crystal & symmetry & theory & ⟨ε_∞⟩ & static refractive index n(0) averaged over directions & birefringence Δn (n_e − n_o) & experimental value \\
\hline
cristobalite-type BO4P & I-4 & RPBE & 2.578 & 1.605 & 0.006 & electronic permittivity = 2.7 (tetragonal I-4, single crystal, in the basal plane, 300 K, FTIR reflectivity), refractive index = 1.597 (high-cristobalite type, at 589 nm, mean index), size of the birefringence = 0.0056 (at 589 nm) \\